SnZnSe2 in No. 156 | PET-OMAD-S+D3(BJ) (machine-learned potential) (remark: without LO-TO splitting) | top optical phonon 272 cm⁻¹
Cu6MgGe in No. 123 | PET-OMat-S (machine-learned potential) (remark: without LO-TO splitting) | top optical phonon 293 cm⁻¹
NiAgRu6 in No. 10 | MACE-MPA-0 (machine-learned potential) (remark: without LO-TO splitting) | top optical phonon 202 cm⁻¹
Pt2Ge3 in No. 194 | PET-OMat-S (machine-learned potential) (remark: without LO-TO splitting) | top optical phonon 197 cm⁻¹
ZrTi6C2N5 in No. 8 | PET-OMat-S (machine-learned potential) (remark: without LO-TO splitting) | top optical phonon 669 cm⁻¹
MgSiO3 in Pbca, +4.5% shear strain between [010] and [001] | r²SCAN (remark: without LO-TO splitting) | top optical phonon 1152 cm⁻¹ [observed: unstrained MgSiO3 (Pbca): highest zone-centre phonon = 1152 cm⁻¹ (60 K, polarised infrared reflectance)]
NaLaHf2O6 in No. 123 | MACE-MPA-0 (machine-learned potential) (remark: without LO-TO splitting) | top optical phonon 789 cm⁻¹
Li8Ga in No. 139 | PET-OMat-S (machine-learned potential) (remark: doubtful: it relaxed to a cell whose proportions differ from the given one's by over 8%; without LO-TO splitting) | top optical phonon 352 cm⁻¹
Rh3Pt2Ni in No. 156 | SevenNet-l3i5 (machine-learned potential) (remark: not the ground state; without LO-TO splitting) | top optical phonon 283 cm⁻¹
LaYScAlO6 in No. 146, (0001) biaxial strain, ε∥ = +1.6%, ε⊥ = 0 | GGA-PBEsol (remark: without LO-TO splitting) | top optical phonon 674 cm⁻¹
RuIr6Ag3 in No. 156 | MACE-MPA-0 (machine-learned potential) (remark: without LO-TO splitting) | top optical phonon 192 cm⁻¹
SrEuGa8 in No. 12 | MACE-MPA-0 (machine-learned potential) (remark: without LO-TO splitting) | top optical phonon 219 cm⁻¹
IrAlF6 in R-3 | r²SCAN (remark: without LO-TO splitting) | top optical phonon 675 cm⁻¹
CaZnSn4 in No. 71 | PET-OMat-S (machine-learned potential) (remark: without LO-TO splitting) | top optical phonon 151 cm⁻¹
TiGeO4 in No. 65, keeping the ZrGeO4 lattice | GGA-PBEsol (remark: without LO-TO splitting) | top optical phonon 671 cm⁻¹
rutile magnesium fluoride in No. 136, ε_biax = -2% in the (001) plane | optB88-vdW (remark: doubtful: the differences between the cells may be largely numerical noise or rounding; without LO-TO splitting) | top optical phonon 535 cm⁻¹ [observed: unstrained MgF2 (rutile, P42/mnm): highest zone-centre phonon = 511.2 cm⁻¹ (single crystal, 300 K, Raman spectroscopy)]
MgSn2HgSe4 in No. 10 | PET-OMat-S (machine-learned potential) (remark: without LO-TO splitting) | top optical phonon 192 cm⁻¹
plutonium monoantimonide in No. 123 | GGA-PBEsol (remark: without LO-TO splitting) | top optical phonon 138 cm⁻¹
Pt3Nb2S8 in No. 164 | PET-MAD-S 1.6+D3(BJ) (machine-learned potential) (remark: without LO-TO splitting) | top optical phonon 487 cm⁻¹
C18H12N6NiS4 in No. 2, at 1 gigapascals | rVV10 (remark: without LO-TO splitting) | top optical phonon 3280 cm⁻¹
TiPtSn in P63/mmc | PET-MAD-S 1.6 (machine-learned potential) (remark: without LO-TO splitting) | top optical phonon 219 cm⁻¹
Ti4PbC2Se in No. 187 | PET-OMat-S (machine-learned potential) (remark: without LO-TO splitting) | top optical phonon 587 cm⁻¹
Pb5Se5Te in No. 12 | GFN1-xTB (tight binding) (remark: without LO-TO splitting) | top optical phonon 175 cm⁻¹
H8NC3Cl in No. 14, [010] axis strained by +2.4%, remaining dimensions unchanged | r2SCAN+D3(BJ)-ATM (remark: without LO-TO splitting) | top optical phonon 3143 cm⁻¹
FeNi8Au2 in No. 12 | EAM (force field) (remark: without LO-TO splitting) | top optical phonon 269 cm⁻¹
Al5As2Sb3 in No. 166 | PET-OMAD-S (machine-learned potential) (remark: without LO-TO splitting) | top optical phonon 274 cm⁻¹
CdPb4Se3Te2 in No. 8 | GGA-PBEsol (remark: without LO-TO splitting) | top optical phonon 131 cm⁻¹
Ba3La6CoRu2 in No. 162 | MACE-MPA-0 (machine-learned potential) (remark: without LO-TO splitting) | top optical phonon 125 cm⁻¹
MgY2SiN4 in I-42m | SevenNet-0 (machine-learned potential) (remark: without LO-TO splitting) | top optical phonon 696 cm⁻¹
RuAu4Cu3 in Pmmm | GGA-PBEsol (remark: without LO-TO splitting) | top optical phonon 218 cm⁻¹
InScAl2N4 in No. 156 | MACE-MPA-0 (machine-learned potential) (remark: without LO-TO splitting) | top optical phonon 743 cm⁻¹
In2LaPt in No. 63 | GGA-PBEsol (remark: without LO-TO splitting) | top optical phonon 163 cm⁻¹